DFT (LDA) gives Cr2TaMoC4 (space group Pmm2, no. 25) (uniaxially strained by -1.5% along [010]) a density of states within about 0.2 eV of the Fermi level of 0.483 states/eV per atom.
DFT (r2SCAN) gives Nb5Ir7 (space group Pmm2) (+3.6% biaxial strain in the (001) plane, other dimensions held) a density of states within about 0.4 eV of the Fermi level of 0.847 states/eV per atom, an energy relative to the unstrained cell of 70.11 meV/atom and a mean in-plane stress, positive in tension of 17.88 GPa.
r2SCAN+D3(BJ) gives C5H10N10O2 (space group P-1, no. 2) a lattice constant b of 7.873 Å, a lattice constant c of 10.11 Å, a density of 1.475 g/cm³ and a mean distance to the nearest neighbour of 1.130 Å. Experimentally, C5H10N10O2 (P-1) has a = 7.296, b = 7.97, c = 10.126 Å (single crystal, 100 K, single-crystal X-ray diffraction, on the paper's own axes).
rev-vdW-DF2 predicts that Al2B5N4Sb3 (space group R3m, no. 160) has a density of states within about 0.4 eV of the Fermi level of 0.247 states/eV per atom.
hybrid DFT (HSE06) gives FeNi2Ga (space group P4/mmm, no. 123) (at 2.5 GPa) a density of states within about 0.2 eV of the Fermi level of 0.231 states/eV per atom, a spin polarisation near the Fermi level of 9.07 % and a largest spin moment on one atom of 3.187 μB.
DFT (PBEsol) gives Co3In2 (space group P-3m1, no. 164) a density of states within about 0.2 eV of the Fermi level of 1.213 states/eV per atom, a spin polarisation near the Fermi level of -49.04 %, a shear modulus (Hill average) of 32.71 GPa, a Young's modulus (Hill average) of 90.26 GPa, an elastic constant C11 of 181.0 GPa and an elastic constant C12 of 131.6 GPa.
r2SCAN+rVV10 predicts that BiFeO3 (space group P4mm) (+3% uniaxial strain along [100], other dimensions held) has a mean distance to the nearest neighbour of 1.990 Å, a shortest distance from Fe to its first shell of neighbours of 1.829 Å and a longest distance from Fe to its first shell of neighbours of 2.015 Å.
HLE17 predicts that As2S2Se (space group R3m, no. 160) (+1% isotropic strain within the (0001) plane) has a hole mass (harmonic mean over directions) of 0.627 m_e.